Computed values

1. GaScO3 (space group Pna2_1, no. 33): r²SCAN ε_elec from r2SCAN 4.00
2. In4P6S18 (space group P2_1/c, no. 14): Boltzmann equation in r2SCAN+rVV10 wave-like tunneling fraction of the lattice thermal conductivity at room temperature from the Boltzmann transport equation with r2SCAN 8.37 %, mean relative phonon linewidth at room temperature (BTE, r2SCAN) 2.06 %, mean κ_lat at room temperature obtained by solving the phonon Boltzmann equation with r2SCAN force constants 2.07 W/m·K
3. CuZn2AlSe4 (space group I-42m): r²SCAN E_f -0.80 eV atom⁻¹
4. Sc5SiSe4 (space group I4/m, no. 87): PBEsol shear modulus 51 GPa, E-modulus 128 GPa
5. HfTl2SeS2 (space group P2_1/m, no. 11): r2SCAN+rVV10 shear modulus 19 GPa, E-modulus 49 GPa
6. IrAs3O9 (space group C2/c, no. 15): HSE06 calculated minimum direct band gap 2.10 eV
7. Ca8N5 (space group C2/m, no. 12), (001)-oriented surface: r²SCAN work function φ 3.06 eV
8. ordered SnSe0.5S0.5 (space group Pmc2_1, no. 26): AMSET without the carriers' screening of phonons (r2SCAN's bands fitted to HSE06's, with spin-orbit coupling) μh (AMSET, 600 K) 44 cm²/Vs, AMSET thermopower at 600 K for 10¹⁹ cm⁻³ hole doping 268 μV/K, hole mobility μh at 600 K along the second-highest-mobility axis (AMSET) 42 cm²/Vs, polar optical phonon scattering rate of holes in the pure crystal at 600 K 97.3 per ps, polar optical phonon (POP) fraction of intrinsic hole scattering at 600 K 92 %, hole conductivity σp from AMSET (10¹⁹ holes/cm³, 600 K) 65 S/cm
9. AlInCu2Te4 (space group I-42m, no. 121): r2SCAN+rVV10 cell volume per atom 28.4 Å³/atom
10. HAsO2 (space group Pna2_1, no. 33): r2SCAN+rVV10 shear modulus 10 GPa, E-modulus 26 GPa
11. B3 BeS, (110)-oriented surface: r²SCAN IP 6.74 eV
12. CdSr2P2 (space group Cmc2_1, no. 36): r²SCAN calculated Kane energy at the minimum direct band gap 0.80 eV
13. A15 V3Si (space group Pm-3n, no. 223), (100)-oriented surface: r²SCAN work function φ 3.76 eV [observed: V3Si (A15 (beta-tungsten structure), Pm-3n): work function = 4.4 eV ((001) face, previous measurement quoted)]
14. Fe3Ge2 (space group P-6m2), (20-21) surface: r²SCAN surface energy γ 1.37 J/m²
15. In2SrP2 (space group P6_3/mmc, no. 194): DD-r2SCANH with spin-orbit coupling calculated band-gap energy 1.22 eV
16. Ir2Hf3Y (space group Pmc2_1, no. 26): r²SCAN shear modulus 42 GPa, E-modulus 113 GPa
17. InNaSi2O6 pyroxene: r²SCAN crystallographic density Dx 4.13 g/cm³, decomposition energy (negative if stable) -23 meV per atom, cohesive energy 5.62 eV atom⁻¹ [observed: density = 4.13 g/cm³ (pyroxene, calculated from X-ray cell)]
18. Ac4P3S (space group Cmmm, no. 65): r²SCAN crystallographic density Dx 7.00 g/cm³, decomposition energy (negative if stable) 2 meV per atom, cohesive energy 5.35 eV atom⁻¹, density of states at the Fermi level 0.24 per eV per atom
19. Hf3CaN4 (space group Cmmm, no. 65): r²SCAN root mean square Fermi velocity 9.22 10⁵ m/s, ωp,a 6.26 eV, plasma energy along the b direction 5.92 eV, plasma energy along the c direction 5.98 eV
20. NbGaO4 (space group C2/m, no. 12): r²SCAN r2SCAN-BTE phonon thermal conductivity at room temperature, maximised over all directions 11.10 W/m·K
21. Sr7In3O2 (space group I4/mmm): r²SCAN largest local moment 0.22 μ_B, Js 0.00 T, magnitude of the spin polarization at the Fermi level 0.00 %, magnetic energy difference ΔE = E_other − EFM (lowest-energy other order) -7 meV per magnetic atom
22. Cd2Si2AsP3 (space group C2, no. 5), (001)-oriented surface: r²SCAN surface energy γ 0.85 J/m²
23. LiAlTe2 (space group I-42d): G₀W₀@r2SCAN (with r2SCAN's spin-orbit coupling added) calculated minimum direct band gap (G0W0+SOC) 3.53 eV, lowest direct bandgap relative to the fundamental bandgap (one-shot GW with spin-orbit interaction) 0.00 eV
24. B2 ZnSc: r²SCAN cell volume per atom 18.5 Å³/atom [observed: volume = 18.80 Å³/atom (diffraction)]